NiCuAl2 (space group P4/mmm), +3.6% biaxial strain in the (001) plane, other dimensions held | r²SCAN | density of states within about 0.2 eV of the Fermi level: 0.252 states/eV per atom | mean Fermi velocity: 8.892 10⁵ m/s
PrPtSn (space group P-62m) | GGA-PBE | density of states within about 0.2 eV of the Fermi level: 1.708 states/eV per atom | spin polarisation near the Fermi level: 84.93 % | largest spin moment on one atom: 1.994 μB
orthorhombic SrCuO₂, biaxial ε_∥ = -0.5%, (001) plane | GGA-PBE | density of states within about 0.2 eV of the Fermi level: 0.176 states/eV per atom | energy relative to the unstrained cell: 0.509 meV/atom
CuSnPbBr₆ (space group P312), under an applied pressure of 8 GPa | rVV10 | density of states within about 0.2 eV of the Fermi level: 0.207 states/eV per atom
GeSc₂SeTe₃ (space group R3m) | rVV10 | density of states within about 0.2 eV of the Fermi level: 0.933 states/eV per atom
rutile CuF₂ (space group P4₂/mnm), ε_biax = +2.4% in the (001) plane, all other strains zero | GGA-PBEsol | density of states within about 0.2 eV of the Fermi level: 0.371 states/eV per atom | spin polarisation near the Fermi level: -99.20 % | largest spin moment on one atom: 0.728 μB | energy relative to the unstrained cell: 6.378 meV/atom | mean in-plane stress, positive in tension: 3.429 GPa [experiment: CuF2 (P21/c): ordered moment 0.75 μB (for Cu, at 1.9 K, by neutron diffraction, on a powder)]
Ge (space group Ia3̄) | GGA-PBE | density of states within about 0.2 eV of the Fermi level: 0.197 states/eV per atom | shear modulus (Hill average): 37.37 GPa | Young's modulus (Hill average): 92.34 GPa | energy relative to the P63/mmc structure: 125.4 meV/atom [experiment: Ge (Fd-3m): shear modulus 54.5 GPa (isotropic aggregate from single-crystal elastic constants); Ge (cubic, Fd-3m): Young's modulus 130.3 GPa (298 K)]
SrPtIn₂ (space group Cmcm), +4.5% [001]/[100] shear strain | GGA-PBE | density of states within about 0.2 eV of the Fermi level: 0.442 states/eV per atom | energy relative to the unstrained cell: 7.873 meV/atom | shear stress: 2.213 GPa
Al (space group Fm-3m) | GGA-PBE | density of states within about 0.2 eV of the Fermi level: 0.409 states/eV per atom | mean Fermi velocity: 14.19 10⁵ m/s | shear modulus (Hill average): 27.85 GPa | Young's modulus (Hill average): 74.73 GPa | Poisson's ratio (Hill average): 0.342 | longitudinal speed of sound in a polycrystal: 6.521 km/s [experiment: shear modulus 25 GPa (approximate), Young's modulus 69 GPa (wire), Poisson's ratio 0.34 (pure, soft), longitudinal speed of sound 6320 m/s (acoustic wave velocities)]
PdAg₃ (space group Cmmm) | GGA-PBEsol | density of states within about 0.2 eV of the Fermi level: 0.327 states/eV per atom
Lu₂AsBi (space group R3̄m), same cell size and shape as Lu₂PBi | SCAN | density of states within about 0.2 eV of the Fermi level: 0.195 states/eV per atom | mean Fermi velocity: 7.276 10⁵ m/s
rock-salt TaC (space group Fm3̄m), under an applied pressure of 10 GPa | r²SCAN | density of states within about 0.2 eV of the Fermi level: 0.296 states/eV per atom | mean Fermi velocity: 10.18 10⁵ m/s
PbZnTe₂ (space group R3̄m) | SCAN | density of states within about 0.2 eV of the Fermi level: 0.154 states/eV per atom | mean Fermi velocity: 5.905 10⁵ m/s
RuNiGeSi (space group Pm), biaxial ε_∥ = -1%, (001) plane | GGA-PBE (remark: doubtful) | density of states within about 0.2 eV of the Fermi level: 0.276 states/eV per atom
NiCu2 (space group I4/mmm) | DFT-LDA (remark: doubtful) | density of states within about 0.2 eV of the Fermi level: 0.602 states/eV per atom
VNiF (space group R3m), biaxial ε_∥ = -0.75%, (0001) plane | GGA-PBEsol | density of states within about 0.2 eV of the Fermi level: 0.881 states/eV per atom | mean Fermi velocity: 2.847 10⁵ m/s | energy relative to the unstrained cell: 0.888 meV/atom | mean in-plane stress, positive in tension: -2.490 GPa
YIn₃ (space group Pm3̄m), under an applied pressure of 10 GPa | r²SCAN+SOC | density of states within about 0.2 eV of the Fermi level: 0.420 states/eV per atom
CeIrAs (space group P6₃/mmc), same cell size and shape as CeNiAs | GGA-PBEsol (remark: doubtful) | density of states within about 0.2 eV of the Fermi level: 1.054 states/eV per atom
NiSi (space group Fm3̄m) | PW91 | density of states within about 0.2 eV of the Fermi level: 0.570 states/eV per atom | mean Fermi velocity: 8.113 10⁵ m/s
CaTi₂Pb₂ (space group P4/nmm) | SCAN | density of states within about 0.2 eV of the Fermi level: 1.356 states/eV per atom
CdCu5 (space group P6/mmm) | r²SCAN | density of states within about 0.2 eV of the Fermi level: 0.323 states/eV per atom
TaSSe, freestanding sheet | r²SCAN | density of states within about 0.2 eV of the Fermi level: 0.774 states/eV per atom
Sb (space group Pm-3m) | PBE+D3(BJ) (remark: doubtful) | density of states within about 0.2 eV of the Fermi level: 0.496 states/eV per atom
Ga₂SbCl (space group P6̄m2) | rev-vdW-DF2 | density of states within about 0.2 eV of the Fermi level: 0.248 states/eV per atom